Calculated properties

tetragonal NbW$_{8}$ (I4/mmm), +1.5% biaxial strain in the (001) plane
functional: MACE-MPA-0 (machine-learned potential)
average volume per atom: 16.5 A^3/atom

triclinic B$_{5}$P$_{2}$AsSb$_{2}$ (P1), P1 order with 44% unlike pairs
functional: LDA
remark: doubtful: it includes the strain energy of another functional's geometry
configurational energy (C2 ordering taken as zero): 7.801 meV/atom

PbCd4S3Se2 (Imm2)
functional: r²SCAN
electron band mass: 0.22 m_e

SrCaAu2Al2 (P-3m1)
functional: r²SCAN
volumetric mass density: 6.720 g cm⁻³
average nearest-neighbor distance: 2.853 Å
lattice constant a: 4.557 Å
length of lattice vector c: 7.907 Å
average nearest-neighbor distance at the 3-coordinate Al site: 2.631 Å

Nb3Zn2 (I4/mmm)
functional: AM05
mean density of states in a window of roughly ±0.2 eV centred on E$_{F}$: 0.833 states/eV per atom

monoclinic Cr$_{3}$Te$_{2}$Se$_{2}$ (C2/m), spins ferromagnetic
functional: HSEsol
calculated energy band gap: 0.00 eV

tetragonal SrCuSeF (P4/nmm), +0.75% biaxial strain in the (001) plane
functional: LDA
m$_{h}$* (harmonic average over directions): 0.589 m_e

tetragonal Sc$_{4}$BiS$_{3}$ (I4/mmm), -1% uniaxial strain along [110]
functional: r²SCAN
mean density of states in a window of roughly ±0.2 eV centred on E$_{F}$: 0.469 states/eV per atom
strain energy E$_{s}$: 0.688 meV/atom
longitudinal stress in uniaxial tension (+) or compression (−): -1.036 GPa

Na3LaAs2 (P-3m1)
functional: LDA
average volume per atom: 22.6 A^3/atom

rhombohedral Na$_{2}$ZnSnCl$_{6}$ (R3)
functional: optB86b-vdW
calculated smallest direct gap: 3.075 eV

orthorhombic Ca$_{3}$SiO (Imma), -1% uniaxial strain along [010]
functional: r²SCAN
average volume per atom: 20.8 A^3/atom
observed: unstrained Ca3SiO (Pnma): volume 20.98 Å³/atom (diffraction)

titanite-type CaGe2O5 (C2/c), +1.2% biaxial strain in the (100) plane
functional: r²SCAN
longest O–neighbour distance in the first coordination sphere: 1.954 Å
relative change in the (100) interplanar spacing: -0.541 %